Computed values

| Compound | Symmetry | Case | Functional | Remark | Result | experimental value |
|---|---|---|---|---|---|---|
| Rb₄CuPdS₄ | C2/m | - | r2SCAN+rVV10 | - | rigidity modulus 17 GPa; Young's modulus E 44 GPa | - |
| La2Ni17 | R-3m | - | DFT (r2SCAN) | - | magnetic moment per atom 0.46 Bohr magnetons per atom | - |
| CaTi(BO₃)₂ | R3̄ | - | DFT (r2SCAN) | - | theoretical density 3.27 g/cm3; ΔE vs. competing phases 7 meV atom⁻¹; atomisation energy per atom 6.66 eV per atom | - |
| InAlSn | P6₃/mmc | - | DFT (r2SCAN) | - | cell volume per atom 24.1 Å3/atom | - |
| PbBiOF₃ | P4/nmm | - | DFT (r2SCAN) | - | formation energy -2.23 eV per atom | - |
| Mg₂O(SO₄) | Pnma | - | r2SCAN+U+rVV10 | - | formation energy -2.36 eV per atom | - |
| Sc3Ir3SiP2 | P-62m | - | DFT (r2SCAN) | - | bulk modulus B0 201 GPa | - |
| KMoO2 | R-3m | - | r2SCAN+U | - | computed E_gap 3.44 eV | - |
| BaSnRuO5 | R-3m | - | DFT (r2SCAN) | - | computed minimum direct band gap 0.12 eV | - |
| Sr2RuH6 | Fm-3m | - | r2SCANh | - | formation energy -0.74 eV per atom | - |
| Hf₂SnO₅ | P2₁/c | - | r2SCAN+rVV10 | - | cell volume per atom 12.8 Å3/atom | - |
| Ga₅Si | C2/m | - | DFT (r2SCAN) | - | magnetic moment per atom 0.00 Bohr magnetons per atom | - |
| YMn₂CmO₃Se₂ | C222 | - | hybrid DFT (HSE06) | - | computed E_gap 2.89 eV | - |
| BaWC₂ | I4/mmm | - | r2SCAN+rVV10 | - | theoretical density 7.24 g/cm3; ΔE vs. competing phases 285 meV atom⁻¹; atomisation energy per atom 6.39 eV per atom; density of states at the Fermi energy 0.21 per eV per atom | - |
| Ba3SrTa2Mo2O12 | Pn-3m | - | DFT (r2SCAN) | - | magnetic moment per atom 0.00 Bohr magnetons per atom | - |
| Cs₄CuGaTe₄ | Pban | - | r2SCAN+rVV10 | - | theoretical density 4.70 g/cm3; ΔE vs. competing phases 22 meV atom⁻¹; atomisation energy per atom 3.00 eV per atom | - |
| Ac₂SiO₅ | P2₁/c | - | DFT (r2SCAN) | - | energy liberated by reaction with solid H2O 0.35 eV per molecule; mass of H₂O taken up from ice in the first step relative to the material's initial mass 4.8 % | - |
| gallium monoxide | Pbca | - | hybrid DFT (HSE06) | - | computed minimum direct band gap 3.23 eV | - |
| aluminium sulfide | Cc | - | DFT (r2SCAN) | - | rigidity modulus 26 GPa; Young's modulus E 63 GPa | - |
| Nb2ReCoB3 | Cmcm | - | DFT (r2SCAN) | the magnetic order is undecided | maximum magnetic moment on an individual atom 0.24 μB; magnetization 0.00 T; absolute value of the spin polarization at EF 0.00 %; FM stabilisation energy against the most favourable competing order -0.4 meV per magnetic atom | - |
| NbNiC | Pmma | - | DFT (r2SCAN) | - | bulk modulus B0 249 GPa | - |
| YIn3O3 | P21/m | no spin | DFT (r2SCAN) | - | theoretical density 6.36 g/cm3; atomisation energy per atom 4.85 eV per atom; density of states at the Fermi energy 0.105 per eV per atom | - |
| YGeO3 | C2/m | - | DFT (r2SCAN) | - | magnetic moment per atom 0.00 Bohr magnetons per atom | - |
| PbMn₂F₆ | Pmn2₁ | - | r2SCAN+U | - | weak magnetic polarization (μ0M) 2.4 mT | - |
| NiSe₄ | C2/c | - | r2SCAN+rVV10 | - | cell volume per atom 21.9 Å3/atom | - |
| ordered Hf₀.₅Zr₀.₅O₂ | Cmmm | - | r2SCAN+rVV10 | - | magnetic moment per atom 0.00 Bohr magnetons per atom | - |
| Ni₆AlP₂Se₄ | R3m | - | r2SCAN+rVV10 | - | cell volume per atom 15.4 Å3/atom | - |
| lithium chromium oxide | Cmc2₁ | - | r2SCAN+U | - | rigidity modulus 64 GPa; Young's modulus E 165 GPa | - |
| RaBa₄SrIn₄NOF₂₅ | Pm | - | DFT (r2SCAN) | - | computed minimum direct band gap 1.58 eV | - |
| BiFeInTe4 | P4/nmm | - | r2SCAN+rVV10 | - | formation energy -0.14 eV per atom | - |
| ullmannite-type IrSbSe | P213 | - | G0W0 from r2SCAN (with r2SCAN's spin-orbit coupling added) | - | computed smallest direct gap from G0W0 with spin-orbit coupling 1.89 eV; computed ΔEg (direct minus fundamental, SOC-corrected G0W0) 0.25 eV | - |
| orthorhombic antiperovskite Ba₃SiO | - | - | hybrid DFT (HSE06) | - | computed E_gap 0.67 eV | band gap 0.62 eV (orthorhombic inverse perovskite, ceramic, 300 K, diffuse reflectance) |